1. distorted 1T-niobium ditelluride: DFT-r2SCAN volume 28 Å³/atom [observed: volume 26.20 Å³/atom (diffraction)]
2. monoclinic Sn2Ta2Se7Te [Pm, no. 6]: rev-vdW-DF2 volume 25 Å³/atom
3. tetragonal Sr2Pd4As3Pb [P-4m2, no. 115], -1.5% (110) biaxial strain: MS-B86bl volume 21 Å³/atom
4. GaAs5Se6Te3 [P3m1]: rev-vdW-DF2 volume 24 Å³/atom
5. hexagonal ZrAu2Al [P63/mmc, no. 194]: DFT-PBEsol volume 18 Å³/atom
6. cubic Cs2LiInCl6 [Fm-3m, no. 225]: MS1 volume 28 Å³/atom [observed: Cs2LiInCl6 (R-3m): volume 28.02 Å³/atom (diffraction)]
7. ZrAl3-type Pd3In, +0.5% strain applied along the [001] axis: DFT-PBEsol volume 16 Å³/atom
8. orthorhombic Rb2CdSi [Cmcm, no. 63]: DFT-HSE06 volume 38 Å³/atom
9. monoclinic Pb6S2SeTe3 [C2/m, no. 12]: DFT-PBEsol volume 30 Å³/atom
10. Mn4P3 [C2/m], at 6 GPa: DFT-PBEsol volume 11 Å³/atom
11. Mn3AsCl2Br [Pm]: DFT-PBEsol volume 27 Å³/atom
12. rhombohedral MoCo [R-3m, no. 166]: EAM (force field) (remark: not the ground state) volume 14 Å³/atom
13. L12 Fe3Ga, -0.75% strain applied along the [111] axis: r²SCAN+rVV10 volume 12 Å³/atom [observed: unstrained Fe3Ga (Pm-3m): volume 12.45 Å³/atom (diffraction)]
14. tetragonal FePt6Ni [P4/mmm, no. 123], +3% (001) biaxial strain: MACE-MPA-0 (machine-learned potential) volume 15 Å³/atom
15. trigonal Ba2NiCu3Si2 [P3m1, no. 156]: MACE-MPA-0 (machine-learned potential) volume 22 Å³/atom
16. tetragonal Ti2Rh2CoCuAl2 [P-4m2, no. 115]: DFT (LDA) volume 13 Å³/atom
17. rhombohedral Ga2Al3NP4 [R3m, no. 160]: DFT-PBEsol volume 18 Å³/atom
18. tetragonal selenium trioxide [P-421c, no. 114], 4 GPa: SevenNet-l3i5+D3(BJ) (machine-learned potential) volume 13 Å³/atom [observed: SeO3 (P-421c) at ambient pressure: volume 15.32 Å³/atom (diffraction)]
19. brannerite-type zinc metavanadate: DFT-PBEsol volume 11 Å³/atom [observed: ZnV2O6 (C2): volume 11.07 Å³/atom (diffraction)]
20. trigonal discandium carbide [P-3m1, no. 164]: DFT (LDA) volume 17 Å³/atom
21. Pt5InGe [P4/mmm], -0.75% biaxial strain in the (001) plane: DFT-r2SCAN volume 16 Å³/atom
22. orthorhombic chlorogermane [Cmc21, no. 36], 4 GPa: r²SCAN+D3(BJ)-ATM volume 13 Å³/atom
23. hexagonal BaRh2Sn [P63/mmc, no. 194], -3% (10-10) biaxial strain: PET-MAD-S 1.6 (machine-learned potential) volume 25 Å³/atom
24. orthorhombic Al2InAs3 [Cmc21, no. 36], +1.5% strain applied along the [001] axis: DFT-r2SCAN volume 25 Å³/atom